DFT results

Crystal & Symmetry & System & Method & Volume [A^3/atom] & experiment \\
\hline
NiAgCu2In2 & P3m1, No. 156 & - & DFT-PBEsol & 15.1 & - \\
Sr2BiSbO6 & R-3, No. 148 & - & DFT-r2SCAN & 14.8 & - \\
C20H17ClN2O4 & P1 & - & HSE06+D3 & 9.8 & volume 10.29 Å³/atom (296 K, diffraction) \\
Mo3Mg & Pm-3n, No. 223 & - & DFT-PBEsol & 15.5 & - \\
GeBi2Te4 & R-3m, No. 166 & - & rVV10 & 33.9 & volume 29.61 Å³/atom (diffraction) \\
In2GaSe2S & P3m1, No. 156 & under 0.5 GPa pressure & HSE06+D3 & 26.7 & - \\
BaSrGeS4 & P21/m & - & MACE-MPA-0 (machine-learned potential) & 27.5 & - \\
ordered Zr0.75Ti0.25Sb & P3m1, No. 156 & - & MACE-MPA-0 (machine-learned potential) & 23.8 & - \\
Ag2HgSiS4 & Pmn21, No. 31 & (001)-plane biaxial strain: -1.5% & DFT-r2SCAN & 22.0 & - \\
Ti2WFe3 & P4/mmm & - & DFT-PBEsol & 12.6 & - \\
LaCr2Ga2 & I4/mmm, No. 139 & - & DFT-PBEsol & 18.7 & - \\
PdNi6Co3Sn2 & P-3m1, No. 164 & - & DFT-r2SCAN & 12.7 & - \\